Calculated properties

r2SCAN run on Al2Cr3V [P-3m1, No. 164] finished: magnetization M = 1.08 μB/atom
r²SCAN+rVV10 run on ordered Ba0.25Sr0.75AgBi [P-3m1, No. 164], (01-14)-oriented surface finished: work function = 3.52 eV
derived from the RPA on the spins' coupling (on r²SCAN+U's orbitals) run on FeBiBa2O6 [Fm-3m, No. 225] finished: energy gain of the best antiparallel spin arrangement over parallel alignment in the random phase approximation = 97 meV per magnetic atom
r2SCAN run on YSr4CsAs4 [P21/m, No. 11] finished: formation energy = -1.23 eV per atom
r²SCAN+rVV10 run on VMn2S3 [R-3m, No. 166] finished: maximum on-site magnetic moment = 4.24 μ_B, μ0M = 0.00 T, energy change from FM to the most stable non-FM ordering = -202 meV per magnetic atom
r²SCAN+rVV10 run on CdNdFrPo3 [Cmcm, No. 63], (0 1 0)-oriented surface finished: specific surface energy = 0.37 J/m2
r2SCAN run on TcNd6O12 [R-3, No. 148] (remark: not an altermagnet) finished: degree of spin polarisation of a current flowing in the best direction = 0.00 %, maximum altermagnetic splitting ΔE_max = 0.00 eV, average AM spin splitting = 0.000 eV
r2SCAN run on Ga2PtCoTe6 [P21/m, No. 11] finished: atomic volume = 28.4 Å³/atom
r²SCAN+rVV10 run on Pt2CoTe4 [C2/m, No. 12] finished: density = 10.21 g/cm³, energy relative to competing phases = 147 meV atom⁻¹, E_coh = 4.11 eV per atom, DOS at EF = 0.47 per eV per atom
r²SCAN+rVV10 run on AgRuO5P [C2/c, No. 15] finished: maximum on-site magnetic moment = 0.70 μ_B, energy change from FM to the most stable non-FM ordering = -106 meV per magnetic atom
r2SCAN run on V3MgO9 [C2/c, No. 15] (remark: the magnetic order is undecided) finished: magnetization M = 0.08 μB/atom
r²SCAN+U run on In2Cu2O5 [Pna21, No. 33] finished: atomic volume = 11.9 Å³/atom; vs experiment: volume = 11.85 Å³/atom (diffraction)